Q: What does r²SCAN give for SrNbO3 (Cmcm)?
A: The ε$_2$^inter(0.5 eV) is 0.14, the ε$_2$^inter(0.75 eV) is 0.69, the ε$_2$^inter(1 eV) is 1.7, the ε$_2$^inter(1.25 eV) is 1.3, the ε$_2$^inter(1.5 eV) is 0.47 and the ε$_2$^inter(2 eV) is 0.61.

Q: What does r2SCAN+U give for LiV2F6 (P42/mnm)?
A: The 3d-projected local density of states at the Fermi level per eV per vanadium atom is 1.01 and the 2p-projected local density of states at the Fermi level per eV per fluorine atom is 0.039.

Task: estimate the r2SCAN+SOC result for BaCu2S2 (Fddd).
Answer: r2SCAN gap with SOC 1.41 eV
As measured, BaCu2S2 (phase not stated) has a band gap of 2.3 eV.

Task: estimate the r²SCAN result for Ti4AlC2Sb (P-6m2).
Answer: Al-site V$_{zz}$ -4.69 ×10²¹ V/m², electric field gradient asymmetry η at the aluminum nucleus 0.00, Al NQCC (absolute value) 16.6 MHz, Al NQR frequency ν$_{NQR}$ (highest line) 4.99 MHz, C-site V$_{zz}$ 0.19 ×10²¹ V/m² and electric field gradient asymmetry η at the carbon nucleus 0.00

Q: What does r²SCAN give for LiSr2ScSi2 (Ibam)?
A: The Si-site V$_{zz}$ is 2.94 ×10²¹ V/m² and the electric field gradient asymmetry η at the silicon nucleus is 0.33.

Q: What does r²SCAN give for CaZnP14 (Pnma)?
A: The zinc 3d occupation number per atom is 10, the Zn 3d-band center vs. VBM (occupied states) is -6.70 eV, the phosphorus 3p occupation number per atom is 3.5 and the P 3p-band center vs. VBM (occupied states) is -3.85 eV.

Q: What does r2SCAN+rVV10 give for C$_{10}$H$_{14}$CdN$_4$O$_4$ (P$\bar{1}$)?
A: The atomic volume is 9.3 A^3/atom.
When it is measured, the volume is 10.08 Å³/atom (293 K, diffraction).

Q: What does r²SCAN give for CsPdPu2S4 (Cmcm)?
A: The atomic volume is 25.6 A^3/atom.

Q: What does r2SCAN+rVV10 give for Ti$_2$CuTe$_4$ (Fd$\bar{3}$m)?
A: The magnetic moment at the Cu site is -0.03 μ_B, the magnetic moment at the Ti site is 0.57 μ_B and the magnetic moment at the Te site is -0.05 μ_B.

Q: What does r²SCAN give for IrRuLaP$_2$ (P4/nmm)?
A: The C11 is 309 GPa, the C12 is 127 GPa, the C13 is 109 GPa, the C33 is 255 GPa, the C44 is 89.1 GPa and the C66 is 99.6 GPa.

Q: What does r²SCAN give for In$_3$CoTi$_4$ (P4/mmm)?
A: The indium 5p occupation number per atom is 2.5 and the occupied In 5p band center relative to the Fermi level is -3.15 eV.

Task: estimate the r2SCAN+SOC result for Ga$_6$Ba$_5$F$_2$ (P$\bar{3}$c1).
Answer: spin splitting ΔE$_{VB}$ 0.00 meV, spin-splitting coefficient α$_{VB}$ 0.00 eV Å, CB spin splitting 0.00 meV and spin-splitting coefficient α$_{CB}$ 0.00 eV Å

Task: estimate the r2SCAN+U result for Ba3Pu2O7 (C2/m).
Answer: hull distance 25 meV/atom and density ρ 7.73 g cm⁻³

Q: What does r2SCAN+rVV10 give for MgBa$_2$Br$_6$ (P2$_1$/c)?
A: The average partial charge on barium by Bader partitioning is 1.58 e, the average partial charge on magnesium by Bader partitioning is 1.71 e and the average partial charge on bromine by Bader partitioning is -0.81 e.

Task: estimate the r²SCAN result for the 121Sb nuclear gamma resonance (NGR) spectrum of Sr$_2$Sb$_2$O$_7$ (strontium pyroantimonate) (Imma).
Answer: ⟨δ⟩ relative to InSb 8.17 mm/s

Task: estimate the r2SCAN+rVV10 result for AlYbCsSe$_3$ (Cmcm).
Answer: reflectivity (450 nm) 15 %, reflectivity (550 nm) 15 %, reflectivity (633 nm) 15 % and reflectivity (650 nm) 15 %

Task: estimate the r2SCAN+SOC result for Bi$_3$RbO$_4$Cl$_2$ (Amm2).
Answer: r2SCAN gap with SOC 2.60 eV

Q: What does r2SCAN+U shifted to the HSE06 gap give for FeV$_3$P$_6$O$_{24}$ (R3)?
A: The calculated optical absorption onset relative to E$_g$ is 0.03 eV, the absorption threshold for vertical transitions at α = 10 μm⁻¹ is 2.72 eV, the linear absorption coefficient (direct transitions, 589 nm) is 0.00 per μm and the ideal PCE at 0.5 μm absorber thickness (direct transitions only) is 12.1 %.

Task: estimate the r²SCAN result for BiGaRh$_2$Nb$_2$ (I$\bar{4}$2d).
Answer: conduction-band effective mass parallel to the ab plane 0.25 m_0 and electron m* (∥ c) 0.61 m_0

Task: estimate the r²SCAN result for Al$_2$Fe$_4$La$_3$ (C2/m).
Answer: ΔE$_f$ -0.02 eV per atom

Task: estimate the r²SCAN result for In$_5$AuLa$_6$ (Immm).
Answer: atomic volume 30.4 A^3/atom

Q: What does r2SCAN+rVV10 give for Na2SrP2S6·8H2O (C2/c)?
A: The sulfur 3p occupation number per atom is 4.6 and the S 3p-band center vs. VBM (occupied states) is -1.57 eV.

Q: What does r²SCAN give for Nb$_2$YCaO$_7$ (Imma)?
A: The yttrium 4d occupation number per atom is 1.1, the Y 4d-band center vs. VBM (occupied states) is -5.32 eV, the niobium 4d occupation number per atom is 2.6, the Nb 4d-band center vs. VBM (occupied states) is -6.33 eV, the oxygen 2p occupation number per atom is 5.0 and the O 2p-band center vs. VBM (occupied states) is -5.27 eV.

Task: estimate the r²SCAN result for Mn2As (Pm).
Answer: C44 30.7 GPa, C55 42.4 GPa, C66 45.1 GPa, C15 -3.9 GPa, C25 -1.7 GPa and C35 -1.9 GPa